DFT results

r2SCAN+rVV10 run on La2GeS (R-3m), no spin finished: density = 5.69 g/cm³, cohesive energy = 5.55 eV/atom, states at Fermi level = 0.713 per eV per atom
DD-r2SCANH with spin-orbit coupling run on CuBeGaSe3 (P21) finished: excess of the least direct gap over the band gap by DD-r2SCANH = 0.07 eV
r2SCAN run on Sr21Gd2O24 (P2/m) finished: volume = 17.3 Å³ per atom
r2SCAN+U+rVV10 run on Mn23O42(AsO4)2 (R-3) finished: energy of formation = -1.72 eV per atom
r2SCAN run on Sc8SbO4(AsO4)7 (I-42m) finished: energy of formation = -2.44 eV per atom
r2SCAN run on Ac3MnSi5 (P-62m) finished: largest atomic moment = 3.30 μB, magnetisation = 0.15 T, size of the spin polarisation at Fermi level = 13 %, lead of parallel spins over the best other order = 33 meV per magnetic atom
HSE06 run on Ba12Sr4Ca7Mo8O45(BO3) (P1) finished: theoretical band gap = 1.37 eV
r2SCAN+U run on Ga3CrO6 (P-4m2) finished: net moment = 0.00 μB per atom
r2SCAN run on Li2BeSiSe4 (I-4) finished: shear modulus = 23 GPa, Young's modulus = 58 GPa
r2SCAN run on BaHfS3 (barium hafnium sulfide) (Pnma) finished: electronic permittivity by r2SCAN = 7.69
r2SCAN+rVV10 run on Cs3AgSn4 (P-4m2) finished: shear modulus = 9 GPa, Young's modulus = 22 GPa
the study of a defect (r2SCAN, against HSE06's band edges) run on BeGeSi2As2 (Cmc21), interstitial hydrogen atom (H_i) finished: defect's formation energy in mid-gap, under the growth that favours it = 1.69 eV
r2SCAN run on ThFe3Hg2 (P6/mmm) finished: shear modulus = 35 GPa, Young's modulus = 95 GPa
r2SCAN run on Cd2Ga6S11 (C2) finished: net moment = 0.00 μB per atom
r2SCAN run on Rb2AlO(BO3) (P-6) finished: net moment = 0.00 μB per atom
r2SCAN run on InGaO3 (R-3) finished: volume = 11.1 Å³ per atom [experimental value: InGaO3 (P63/mmc): volume 11.42 Å³/atom (diffraction)]